First-principles data

According to HSE06+BSE, yttrium niobate (YNbO₄) in P2/c, #13 (under uniaxial strain of -2.4% in the [100] direction) has an E_B of the lowest-lying direct exciton of 1.043 eV and a n(589 nm) with excitonic effects of 2.231. According to rVV10, intermetallic NbPd₂ in Immm, #71 ((100) biaxial strain, ε = -1%) has an atomic volume of 16.2 Å^3/atom. At the optB88-vdW level, Sn₂ZrF₈ (tin zirconium fluoride) in C2/m, #12 (+2.4% biaxial strain parallel to (001), zero out-of-plane strain) shows a theoretical energy band gap of 4.11 eV. At the r2SCAN+D3(BJ) level, ordered Zr₀.₅Ti₀.₅Te₂ in C2/m, #12 (under uniaxial strain of +2.4% in the [100] direction) (remark: without LO-TO splitting) shows a highest optical phonon frequency at Γ of 244 cm^-1. According to HISS, intermetallic Nb₂Ga in I4/mmm, #139 has an electronic density of states near the Fermi level (within about 0.2 eV) of 0.661 states/eV per atom and a Fermi-surface average of v_F of 3.178 10⁵ m/s. At the r²SCAN level, intermetallic Pt₂Pd in Fmmm, #69 shows an atomic volume of 15.1 Å^3/atom. At the MS2 level, Na4BrF3 in Pm-3m (remark: doubtful: it includes the strain energy of another functional's geometry) shows an E_f of -2.21 eV/atom. According to PBEsol+DMFT, chi-Co₃W (+3% biaxial strain parallel to (101̄0), zero out-of-plane strain) has a long-time d-shell moment in the paramagnet (maximum over sites) of 0.292 Bohr magnetons, a max. instantaneous d moment of 1.493 Bohr magnetons and a quasiparticle mass enhancement of 1.604. At the r²SCAN level, L12 CoNi₃ in Pm3̄m, #221 (remark: doubtful) shows an electronic density of states near the Fermi level (within about 0.2 eV) of 1.074 states/eV per atom and a Fermi-surface average of v_F of 2.985 10⁵ m/s. According to OFR2, MoSiB4 in P6/mmm has an E_f of 0.18 eV/atom. At the r²SCAN level, CuSnBi in P63mc (at 1 GPa) shows an atomic volume of 24.3 Å^3/atom. At the PET-OMAD-S (machine-learned potential) level, intermetallic W₂NbAl in P4₂/mmc, #131 shows a wavenumber of the lowest-lying optical phonon at the Brillouin zone centre (negative if imaginary) of 105.5 cm^-1. At the r²SCAN level, LiRhS₂ (lithium rhodium sulfide) in P3̄m1, #164 (remark: doubtful: two programs disagree under PBEsol) shows a lattice thermal conductivity (κ_xx + κ_yy + κ_zz)/3 at room temperature of 11.07 W/(m·K), a κ_L perpendicular to c at room temperature of 15.62 W/(m·K), a lattice thermal conductivity parallel to c (300 K) of 1.963 W/(m·K) and an isotopically pure lattice thermal conductivity κ_pure at room temperature, averaged over x, y and z of 11.21 W/(m·K). At the rev-vdW-DF2 level, intermetallic La₄Pt₂CuAg₅ in Fmm2, #42 (remark: doubtful: it includes the strain energy of another functional's geometry) shows an E_f of -0.50 eV/atom. At the evGW0@PBEsol level, SrMgO₂ (strontium magnesium oxide) in I4₁/amd, #141 shows a theoretical energy band gap of 5.41 eV. At the optB88-vdW level, Ga₃BP₄ in P4̄m2, #115 (remark: without LO-TO splitting) shows a highest optical phonon frequency at Γ of 622 cm^-1. According to PBEsol, ScNa₂BO₄ in I4̄, #82 (remark: without LO-TO splitting) has a highest optical phonon frequency at Γ of 832 cm^-1. According to r2SCAN-L, cubic FeBaO₃ ((111) biaxial strain, ε = +1.2%) has an electronic density of states near the Fermi level (within about 0.2 eV) of 0.229 states/eV per atom, a DOS spin polarization near E_F of -5.50 %, a largest single-site spin moment (m_max) of 3.035 Bohr magnetons, a strain energy per atom of 3.164 meV atom⁻¹ and an average in-plane stress (tensile positive) of 3.799 GPa. At the PBEsol level, BeCdPb₂P₄ (beryllium cadmium lead phosphide) in I4̄, #82 shows an E_f of 0.06 eV/atom. At the HSE06 level, Zr2AgIn in P4/mmm (remark: without LO-TO splitting) shows a highest optical phonon frequency at Γ of 179 cm^-1. At the SCAN+rVV10 level, intermetallic CaTiZnGa in F4̄3m, #216 shows a magnetic moment of 0.34 μB per atom. According to HSE06, PtCu3 in Pm-3m (+1% uniaxial strain along [110]) has a wavenumber of the lowest-lying optical phonon at the Brillouin zone centre (negative if imaginary) of 136.2 cm^-1. At the GW (G0W0@r2SCAN) level, TlAsTe2 in R3m shows a theoretical energy band gap of 0.32 eV. As measured, TlAsTe2 (amorphous) has an optical gap of 0.62 eV (300 K). At the PBEsol level, BaPdAs₂ (barium palladium arsenide) in Cmcm, #63 (using the BaPdSb₂ cell parameters) shows an electronic density of states near the Fermi level (within about 0.2 eV) of 0.435 states/eV per atom. According to HSE06, intermetallic LaPdGa₂Al₄ in P4/mmm, #123 (remark: without LO-TO splitting) has a highest optical phonon frequency at Γ of 339 cm^-1. At the r²SCAN level, ScMgTlI₂Br₄ in C2, #5 shows a mean bond length between the Sc site and its 6 nearest neighbours of 2.740 angstrom. At the HSE06 level, α-zinc chloride shows a theoretical smallest valence-to-conduction band gap at the same k-point of 5.465 eV. According to AM05, intermetallic Ag₂AuIn in P4/mmm, #123 has an electronic density of states near the Fermi level (within about 0.2 eV) of 0.284 states/eV per atom and a Fermi-surface average of v_F of 12.23 10⁵ m/s. According to rMS-RPBEl, intermetallic LaNi₂Al₃ in P6/mmm, #191 has an atomic volume of 17.0 Å^3/atom. When LaNi2Al3 (Cmcm) is measured, the volume is 17.06 Å³/atom (diffraction). At the r²SCAN level, ordered Cd₀.₂Zn₀.₈Se₀.₈Te₀.₂ in Cm, #8 (remark: without LO-TO splitting) shows a highest optical phonon frequency at Γ of 220 cm^-1. At the r²SCAN level, intermetallic PtNiAl₂ in I4̄m2, #119 shows a crystal density of 9.676 g/cm³, a mean NN distance of 2.556 angstrom, an a of 3.615 angstrom, a c-axis lattice parameter of 8.084 angstrom and a d_min(Pt–any atom) of 2.556 angstrom. At the PET-OMat-S (machine-learned potential) level, intermetallic ScCo₄Zn in F4̄3m, #216 shows a wavenumber of the lowest-lying optical phonon at the Brillouin zone centre (negative if imaginary) of 123.9 cm^-1.